Task: estimate the DFT-PBE result for BaFe2SnO6 (barium iron tin oxide) [R3] (remark: doubtful: it includes the strain energy of another functional's geometry).
Answer: formation enthalpy -1.59 eV/atom

Q: What does DFT (LDA) give for Mg2Zn2S3Se [P3m1] (remark: doubtful: it includes the strain energy of another functional's geometry)?
A: The formation enthalpy is -1.13 eV/atom.

Task: estimate the PET-OMat-S (machine-learned potential) result for Zr5Sn3 [P63/mcm].
Answer: formation enthalpy -0.57 eV/atom
In the lab, Zr5Sn3 (P63/mcm) shows a formation enthalpy of -569.6 kJ/mol (direct synthesis calorimetry).

Task: estimate the PET-OMat-S (machine-learned potential) result for In2AlGaSb4 (indium aluminum gallium antimonide) [Pm].
Answer: formation enthalpy -0.11 eV/atom

Task: estimate the DFT (LDA) result for cubic perovskite BaMoO3 [Pm-3m] (remark: doubtful: it includes the strain energy of another functional's geometry).
Answer: formation enthalpy -2.81 eV/atom
In the lab, it shows a formation enthalpy of -1234 kJ/mol.

Q: What does DFT-PBEsol give for scheelite-type PbWO4?
A: The formation enthalpy is -1.94 eV/atom.
Measurements on it find a formation enthalpy of -1122 kJ/mol (298 K).

Q: What does SevenNet-l3i5 (machine-learned potential) give for CuInF4 (copper indium fluoride) [R-3m]?
A: The formation enthalpy is -1.91 eV/atom.

Q: What does DFT-PBE give for NiCoB2 (nickel cobalt boride) [P2_1/m] (remark: doubtful: it includes the strain energy of another functional's geometry)?
A: The formation enthalpy is -0.34 eV/atom.